LDA run on MnVInB2 (C2/m) (remark: doubtful: it includes the strain energy of another functional's geometry) finished: formation enthalpy = -0.33 eV atom⁻¹
PBEsol run on marcasite-type FeSe2 (Pnnm) finished: formation enthalpy = -0.47 eV atom⁻¹; vs lab value: formation enthalpy -108.7 kJ/mol (powder, 298.15 K, assessed thermochemical data)
MACE-MPA-0 (machine-learned potential) run on Cs5RbCl6 (P-3m1) finished: formation enthalpy = -2.06 eV atom⁻¹
PBEsol run on Fe2CoNi2 (I4mm) finished: formation enthalpy = -0.02 eV atom⁻¹
PBEsol run on NaNbSe2 (P6_3/mmc) finished: formation enthalpy = -1.04 eV atom⁻¹
PBE run on Mg5Zn2O7 (R-3m) (remark: doubtful: it includes the strain energy of another functional's geometry) finished: formation enthalpy = -2.16 eV atom⁻¹
SevenNet-0 (machine-learned potential) run on La3YSc4O12 (Pm) finished: formation enthalpy = -3.57 eV atom⁻¹
WC run on ScInN2 (P2/m) (remark: doubtful: it includes the strain energy of another functional's geometry) finished: formation enthalpy = -0.93 eV atom⁻¹
PET-MAD-S 1.6 (machine-learned potential) run on BN (Fmm2), isolated sheet, 1-layer (remark: doubtful: it includes the strain energy of another functional's geometry) finished: formation enthalpy = -1.40 eV atom⁻¹
PET-OMAD-S (machine-learned potential) run on CdIn4As4S (R3m) finished: formation enthalpy = -0.27 eV atom⁻¹
r2SCAN run on rock-salt TaC (Fm-3m) (remark: doubtful: it includes the strain energy of another functional's geometry) finished: formation enthalpy = -0.71 eV atom⁻¹; vs lab value: formation enthalpy -144.1 kJ/mol (compiled thermochemical value)
r²SCAN+rVV10 run on NiCoB2 (P2_1/m) (remark: doubtful: it includes the strain energy of another functional's geometry) finished: formation enthalpy = -0.29 eV atom⁻¹